{"formula": "KTh2N3", "sg": "P-3m1", "xc": "DFT (r2SCAN)", "atomic volume [Å3/atom]": 19}
{"formula": "RbCuS4", "sg": "C2/c", "xc": "DFT (r2SCAN)", "volumetric mass density [g/cm^3]": 3.04, "signed distance to the hull of all other phases (positive above) [meV atom⁻¹]": 15, "atomisation energy per atom [eV atom⁻¹]": 3.23}
{"formula": "KLaF4", "sg": "I41/amd", "xc": "hybrid DFT (HSE06)", "theoretical lowest direct bandgap [eV]": 9.24}
{"formula": "CuVO4", "sg": "C2/c", "case": "element: O", "xc": "r2SCAN+U", "O vacancy formation energy E_vac at the surface [eV]": 0.80}
{"formula": "Ti2TaC3(130) surface", "sg": "Immm", "case": "slab: large", "xc": "the study of adsorption in BEEF-vdW (on RPBE's structures)", "BEEF-vdW ensemble uncertainty in the H adsorption energy [eV]": 0.11}
{"formula": "Al4Sb2Te2Se", "sg": "Cmc21", "case": "Al-site Mg (Mg_Al)", "xc": "r2SCAN+rVV10, against HSE06's band edges", "donor ionization energy ΔED from the conduction band edge [eV]": 1.99, "ionisation energy of the Mg acceptor (EA − E_VBM) [eV]": 0.41, "min(ET − EV, EC − ET) for the deepest defect level [eV]": 0.41}
{"formula": "Cu2ReCl6", "sg": "P-1", "xc": "r2SCAN+rVV10", "atomic volume [Å3/atom]": 21}
{"formula": "LiSr4B3N6", "sg": "Im-3m", "xc": "hybrid DFT (HSE06)", "theoretical E_gap [eV]": 3.2}
{"formula": "ordered Cs0.5Li0.5Ni6SbO9", "sg": "C2/m", "xc": "r2SCAN+U", "volumetric mass density [g/cm^3]": 5.77, "signed distance to the hull of all other phases (positive above) [meV atom⁻¹]": 31}
{"formula": "TaZnGa2", "sg": "P4/mmm", "xc": "DFT-PBEsol", "enthalpy of formation [eV atom⁻¹]": -0.1}
{"formula": "MoCoGeAs", "sg": "P21/m", "xc": "DFT (r2SCAN)", "atomic volume [Å3/atom]": 15}
{"formula": "Y17Zr2N21", "sg": "Pmmm", "xc": "DFT (r2SCAN)", "volumetric mass density [g/cm^3]": 5.64, "signed distance to the hull of all other phases (positive above) [meV atom⁻¹]": 41, "atomisation energy per atom [eV atom⁻¹]": 6.39, "total DOS at the Fermi energy [per eV per atom]": 0.13}
{"formula": "Gd4V3O4Se5", "sg": "R-3m", "xc": "DFT (r2SCAN)", "enthalpy of formation [eV atom⁻¹]": -2.5}
{"formula": "Ba6Sr4Ac2Cu3O6N6", "sg": "Immm", "xc": "DFT (r2SCAN)", "shear modulus of elasticity [GPa]": 34, "Young's modulus E [GPa]": 90}
{"formula": "NaLiCaMo6Se8", "sg": "P1", "xc": "hybrid DFT (HSE06)", "theoretical lowest direct bandgap [eV]": 1.89, "theoretical band gap with SOC [eV]": 1.77}
{"formula": "Mg3Al4O9", "sg": "P-1", "xc": "hybrid DFT (HSE06)", "atomic volume [Å3/atom]": 9}
{"formula": "Rb2Ba4Mn5TeO18", "sg": "P-3m1", "xc": "r2SCAN+U", "largest atomic magnetic moment [Bohr magnetons]": 2.54, "Js [T]": 0.00, "E(lowest non-FM order) − E(FM) [meV per magnetic atom]": -102}
{"formula": "Ta2Sb3S4", "sg": "P-3m1", "case": "(0001) surface", "xc": "r2SCAN+D4", "surface energy [J/m^2]": 0.2}
{"formula": "SnO", "sg": "P213", "xc": "hybrid DFT (HSE06)", "theoretical E_gap [eV]": 2.9, "observed": "SnO (P4/nmm): band gap = 0.7 eV"}
{"formula": "Cu2ZnGeTe2S2", "sg": "P1", "xc": "r2SCAN+rVV10", "enthalpy of formation [eV atom⁻¹]": -0.4}
{"formula": "Sc2NiGa(110) surface", "sg": "Fm-3m", "xc": "DFT (r2SCAN)", "r2SCAN molecular adsorption energy of CH4 [eV]": -0.16}
{"formula": "TcO(PO4)", "sg": "P4/n", "xc": "DFT (r2SCAN)", "shear modulus of elasticity [GPa]": 30, "Young's modulus E [GPa]": 72}
{"formula": "BaSb2Te4(100) surface", "sg": "Pnma", "xc": "r2SCAN+rVV10", "surface energy [J/m^2]": 0.4}
{"formula": "Ti3CuAu2", "sg": "Pmma", "xc": "DFT-PBEsol", "atomic volume [Å3/atom]": 15}
{"formula": "LiZr2TaC2O2", "sg": "R-3m", "xc": "DFT (r2SCAN)", "shear modulus of elasticity [GPa]": 99, "Young's modulus E [GPa]": 247}
{"formula": "MnGe", "sg": "P63/mmc", "xc": "DFT (r2SCAN)", "largest atomic magnetic moment [Bohr magnetons]": 3.32, "Js [T]": 1.10, "spin polarization ratio at the Fermi energy (absolute value) [%]": 25, "observed": "MnGe (B20 cubic, P213): ordered moment = 1.83 μB (for Mn, 10 K, neutron powder diffraction); MnGe (B20, P213): saturation moment per atom = 0.95 μB (in a saturating field, 5 K, approximate; field-induced technical saturation above about 13 T, helimagnet, magnetization curves)"}
{"formula": "RuIrGa3", "sg": "I4mm", "xc": "DFT (r2SCAN)", "atomic volume [Å3/atom]": 14}
{"formula": "TiO2", "sg": "C2/m", "xc": "r2SCAN+U", "volumetric mass density [g/cm^3]": 4.01, "signed distance to the hull of all other phases (positive above) [meV atom⁻¹]": 45, "observed": "TiO2 (tetragonal): density = 4.23 g/cm³ (298 K)"}
{"formula": "Mg3In2AlP3Se2S", "sg": "Pmn21", "xc": "DFT (r2SCAN)", "volumetric mass density [g/cm^3]": 3.46, "signed distance to the hull of all other phases (positive above) [meV atom⁻¹]": 66, "atomisation energy per atom [eV atom⁻¹]": 3.60}
{"formula": "V6RhAl", "sg": "Pm-3", "xc": "DFT (r2SCAN)", "shear modulus of elasticity [GPa]": 92, "Young's modulus E [GPa]": 239}
{"formula": "Li2HgAl2S5", "sg": "C2", "xc": "DFT (r2SCAN)", "atomic volume [Å3/atom]": 21}
{"formula": "CuGaSiTe4", "sg": "I-4", "xc": "r2SCAN+rVV10", "volumetric mass density [g/cm^3]": 5.52, "signed distance to the hull of all other phases (positive above) [meV atom⁻¹]": 3, "atomisation energy per atom [eV atom⁻¹]": 3.36, "observed": "CuGaSiTe4 (tetragonal): density = 5.32 g/cm³ (experimental density)"}